First-principles data

orthorhombic YMnNi [Pnma, No. 62] by r2SCAN meta-GGA => volume 18.2 Å^3/atom
NaTcAs [P4/nmm] by r2SCAN meta-GGA => volume 19.2 Å^3/atom
tetragonal KNpIrH6 [P4/nmm, No. 129] by r2SCAN meta-GGA => volume 12.5 Å^3/atom
monoclinic Cs2Pb2(CO3)2(O2) [C2/m, No. 12] by r2SCAN meta-GGA => volume 18.8 Å^3/atom
rhombohedral NH4SiBr3 [R3m, No. 160] by r2SCAN+D4 => volume 19.0 Å^3/atom
hexagonal TiAuGa [P63/mmc, No. 194] by r2SCAN meta-GGA => volume 16.4 Å^3/atom
EuPdGe [Pnma] by r2SCAN meta-GGA => volume 20.8 Å^3/atom [experimental value: EuPdGe (P21/c): volume 22.18 Å³/atom (diffraction)]
CaMgAu2 [Fm-3m] by r2SCAN meta-GGA => volume 20.7 Å^3/atom
trigonal K2LiRhCl6 [P-3m1, No. 164] by r2SCAN+rVV10 => volume 23.6 Å^3/atom
tetragonal CdGaAlS4 [I-4, No. 82] by HSEsol => volume 22.4 Å^3/atom
Ni2Be3Si [P-3m1] by DFT (PBE) => volume 9.5 Å^3/atom
rhombohedral Sm2Rh15 [R-3m, No. 166] by DFT (PBE) => volume 16.1 Å^3/atom